Computed values

Calculations on Cs$_3$(CO$_3$)F (space group #167) with TASK yield a computed energy difference ΔE$_g$ between the smallest direct and fundamental band gaps in TASK of 0.00 eV.

Calculations on Sc$_2$V$_2$C$_3$ (space group #12) with r²SCAN yield a bulk modulus of 171 GPa.

Calculations on M-LiTa$_3$O$_8$ with r²SCAN yield a ΔE$_f$ of -3.04 eV/atom.

Calculations on SbHPOBr$_3$F$_6$ (space group #62) with r²SCAN+rVV10 yield a ΔE$_f$ of -1.77 eV/atom.

Calculations on BiInTe (space group #164) with HSE yield a computed bandgap of 0.00 eV.

With HSE, we obtain for ErGaO$_3$ (space group #185) (remark: 4f levels left out) a computed bandgap of 4.73 eV.

Calculations on Sr$_3$CaTi$_4$O$_{12}$ (space group #6) with r²SCAN yield a total magnetic moment per atom of 0.00 μB per atom.

With r²SCAN, we obtain for Gd$_3$ScO$_6$ (space group #206) a total magnetic moment per atom of 0.00 μB per atom.

Calculations on lead scandium antimonate (Pb$_2$ScSbO$_6$) (space group #44) with HSE yield a computed bandgap of 3.99 eV.

With r²SCAN, we obtain for the (105) surface of ThOs$_2$Ge$_2$ (space group #139) a WF of 3.91 eV.

With r²SCAN, we obtain for Nd$_2$Fe$_{15}$Co$_2$ (space group #166) a theoretical density of 7.73 g/cm³, a formation energy ΔE$_{cp}$ relative to the most competing phases of 110 meV/atom and a N(E$_F$) of 0.64 per eV per atom.

When KFeF4 (Pmn21) is measured, the volume is 15.11 Å³/atom (diffraction). With r²SCAN+U, we obtain for KFeF4 (space group Cmcm) a cell volume per atom of 15.3 Å³/atom.

Calculations on silicon ditelluride (SiTe$_2$) (space group #14) with r²SCAN+rVV10 yield a rigidity modulus of 8 GPa and a Young's modulus (Y) of 20 GPa.

Calculations on Ti4VN4 (space group I4/m) with r²SCAN yield a theoretical density of 5.35 g/cm³, a formation energy ΔE$_{cp}$ relative to the most competing phases of 25 meV/atom, a cohesive energy of 6.45 eV/atom and a N(E$_F$) of 0.35 per eV per atom.

With r²SCAN, we obtain for GaAl$_2$P$_3$ (space group #9) a bulk modulus of 89 GPa.

Calculations on Tl3PaF8 (space group Pm-3m) (gap: HSE06, wavelength: 589, thickness: 500) with r²SCAN with independent particles and HSE06's gap, at long wavelengths yield an index of refraction n(λ → ∞) at the independent-particle level of 1.77 and an IPA birefringence Δn(0) in the static limit of 0.000.

With r²SCAN, we obtain for Sc$_2$GeTe$_4$ (space group #12) a rigidity modulus of 27 GPa and a Young's modulus (Y) of 65 GPa.

With diffusion Monte Carlo on cohesion (with LDA's fixed nodes), we obtain for Ba$_2$CaB$_6$O$_{12}$ (space group #148) an E$_{coh}$ (DMC) of 6.50 eV/atom.

Calculations on tricopper silicide (Cu$_3$Si) (space group #194) with r²SCAN yield a bulk modulus of 165 GPa.

With diffusion Monte Carlo on cohesion (with LDA's fixed nodes), we obtain for orthorhombic MgSiN2 (space group Pna21) an E$_{coh}$ (DMC) of 5.38 eV/atom.

Calculations on BaSrMgAs$_2$ (space group #36) with diffusion Monte Carlo on cohesion (with LDA's fixed nodes, against r²SCAN+rVV10) yield a ΔE$_{coh}$ (DMC − DFT) of -0.27 eV/atom.

With r²SCAN, we obtain for Ti3NbAu2C2 (space group P3m1) a ΔE$_f$ of -0.67 eV/atom.

With r²SCAN, we obtain for the (10-11) surface of Ga$_2$Ti$_5$N$_3$ (space group #166) a surface energy σ of 1.96 J/m2.

Calculations on Fe7Ni5 (space group C2/m) (double counting: fixed, bands: r2scan, kelvin: 600) with r²SCAN+DMFT at 600 K with a fixed double counting yield a share of the density of states projected onto magnetic ions at the poorer gap edge in dynamical mean-field theory (0 if there is no gap or a wide band sets it) of 0.00 % and an average long-lived magnetic moment of the Fe atoms from DMFT of 1.83 μB.